At the r²SCAN+D3(BJ) level, SbO2IF8 (P21/c) (at 2 GPa) shows a lattice constant a of 5.313 Å, a lattice constant b of 9.549 Å, a lattice constant c of 12.01 Å, a density of 4.795 g/cm³, a mean distance to the nearest neighbour of 1.837 Å and a shortest distance from F to its first shell of neighbours of 1.822 Å. Measurements on SbO2IF8 (P21/c) find a = 5.72, b = 9.96, c = 12.56 Å (single crystal, single-crystal X-ray diffraction, on the paper's own axes). According to HSE03, AgInOS (P21/c) has a computed band gap of 0.9 eV. According to PET-MAD-S 1.6 (machine-learned potential), CRu6Sc2 (Fm-3m) has a lowest optical phonon at the zone centre (negative if imaginary) of 77.45 cm⁻¹. At the PET-MAD-S 1.6+D3(BJ) (machine-learned potential) level, AtNZr (Pmmn) shows a bulk modulus of 42 GPa. At the hybrid DFT (HSE06) level, Si2W3 (P4/mbm) (-1% (001) biaxial strain) shows a computed band gap of 0.0 eV. According to DFT (LDA), Hg2SeTe5Zn4 (P3m1) has a volume of 28 Å³/atom. At the DFT (r2SCAN) level, Ba2Cl2PTl (P-6m2) (under uniaxial strain of -2.25% in the [1-100] direction) shows a volume of 35 Å³/atom. According to OFR2, Pt3SeS3Te2 (P3m1) (P3m1 order with 33% unlike pairs) has a density of states within about 0.4 eV of the Fermi level of 0.320 states/eV per atom.